Computed values

Within PBEsol, anatase HfO2 [I41/amd] (-0.5% biaxial strain in the (001) plane) is found to have a length of lattice vector a of 3.953 Å, a lattice parameter c of 10.53 Å, a density ρ of 8.497 g/cm^3, an average nearest-neighbor distance ⟨dNN⟩ of 2.042 Å, a smallest first-neighbour distance of hafnium of 2.042 Å and a maximum distance from Hf to its first-shell neighbors of 2.121 Å. Experiment gives unstrained HfO2 (tetragonal, P42/nmc) a density of 10.01 g/cm³ (theoretical density).
Within LDA, Hg8S7Se [#156] is found to have a ΔHf of -0.27 eV per atom.
Within PBEsol, F6KMg2Rb [#123] is found to have a ΔHf of -3.27 eV per atom.
Within revPBE, N3Sc2Y [#164] is found to have a mean atomic volume of 12.8 Å³ per atom.
Au4Cd6Rb [#187] was studied in PBEsol+D3 (remark: doubtful: it includes the strain energy of another functional's geometry), where its ΔHf equals -0.18 eV per atom.
A nanosheet of BiSSbTe2 was studied in PBEsol, where its EA equals 4.43 eV.
Within rSCAN, CNNbTi [#156] is found to have an average DOS within approximately ±0.2 eV of the Fermi level of 0.537 states/eV per atom.
Within PBEsol, Ga6N5P [#157] (biaxial ε∥ = +1%, (0001) plane) (remark: doubtful) is found to have an εs of 12.3.
Within GFN1-xTB (tight binding), CoAuNi2Si4 [Pm] (-1% biaxial strain in the (001) plane) (remark: doubtful: it relaxed to a cell whose proportions differ from the given one's by over 8%) is found to have an E_strain of 1.059 meV atom⁻¹ and an average in-plane normal stress (+ tensile, − compressive) of -1.195 GPa.
Within HSE06@PBE, W2TeO9 [Cmmm] (-3.6% uniaxial strain along [001]) is found to have a computed band gap Eg of 2.37 eV.
A nanosheet of BrNZr was studied in PBE, where its ionization energy equals 6.47 eV.
TiSnS3Te [P3m1] was studied in LDA (remark: without LO-TO splitting), where its maximum zone-center phonon frequency (no LO-TO splitting) equals 357 cm⁻¹.
Within PET-OMAD-S+D3(BJ) (machine-learned potential), CaGe2O5 [P-1] (+3% uniaxial strain along [010], other dimensions held) is found to have an E_strain of 7.666 meV atom⁻¹ and a longitudinal stress in uniaxial tension (+) or compression (−) of 7.217 GPa.
rock-salt OZr was studied in PBEsol, where its mean atomic volume equals 11.7 Å³ per atom. As measured, it has a volume of 12.33 Å³/atom (diffraction).
In6N5P [#156] (biaxial ε∥ = +0.8%, (0001) plane) was studied in GFN1-xTB (tight binding), where its E_strain equals 0.825 meV atom⁻¹ and its average in-plane normal stress (+ tensile, − compressive) equals 0.913 GPa.
Within CHGNet 0.3.0 (machine-learned potential), Ge4HfSi4Ti2Zr [#5] (-2.4% strain applied along the [100] axis) is found to have a mean atomic volume of 16.4 Å³ per atom.
Within HSE06+D3(BJ), STeZn2 [#156] is found to have a computed band gap Eg of 1.41 eV. Experiment gives ZnS0.5Te0.5 (alloy) a band gap of 2.36 eV.
Within r²SCAN, In4SiO8 [C2/m] (at 3 GPa) is found to have a length of lattice vector a of 12.86 Å, a unit cell dimension b of 3.153 Å, a lattice parameter c of 10.01 Å, a density ρ of 6.298 g/cm^3, an average nearest-neighbor distance ⟨dNN⟩ of 1.957 Å and a smallest first-neighbour distance of silicon of 1.695 Å.
GaIn3Se2Te2 [#156] was studied in SevenNet-l3i5+D3(BJ) (machine-learned potential), where its lowest ω_opt(Γ) (< 0 if imaginary) equals 14.45 cm⁻¹.
AlGa2P3 [#36] was studied in PBEsol (remark: doubtful), where its electron effective mass equals 0.32 m_0.
Within revPBE, BaO6SrTi2 [#107] (remark: doubtful: it includes the strain energy of another functional's geometry) is found to have a ΔHf of -3.08 eV per atom.
Within PET-OMAD-S (machine-learned potential), CdPbSe2 [#123] (remark: without LO-TO splitting) is found to have a maximum zone-center phonon frequency (no LO-TO splitting) of 122 cm⁻¹.
Within PBE+D3, a nanosheet of Bi2S3 is found to have an electron effective mass of 0.15 m_0.
Al2Ga3InN6 [#157] was studied in LDA, where its hole effective mass mh* harmonically averaged over directions equals 0.513 m_0.
Within PBEsol, VZr2Se6 [P-3m1] is found to have a net spin moment of 0.12 μB/atom.
Within PBEsol, AgGa3 [#194] is found to have a ΔHf of 0.04 eV per atom.
Within rigid-ion Morse (force field), O3SnSr [#74] (biaxial ε∥ = -4.5%, (001) plane) is found to have a mean atomic volume of 12.6 Å³ per atom. Measurements on unstrained O3SnSr (Pnma) find a volume of 13.07 Å³/atom (diffraction).
A nanosheet of Bi2Ga4Se6Te3 was studied in PBE, where its E_vac − EF equals 5.36 eV.
Within PBE+D2, H2OSn2 [#12] (biaxial ε∥ = +1.5%, (010) plane) is found to have an electron effective mass of 0.71 m_0.
SnF2Br2 [Cmmm] was studied in optB86b-vdW, where its electron effective mass equals 0.39 m_0.
Within BLYP, Ni3Sn [#59] is found to have a mean atomic volume of 13.8 Å³ per atom. As measured, Ni3Sn (Fm-3m) has a volume of 13.37 Å³/atom (diffraction).
Within PET-OMat-S (machine-learned potential), face-centered cubic La is found to have an elastic Debye temperature θD of 132.2 K. Experiment gives it a Debye temperature of 142 K (β, fcc).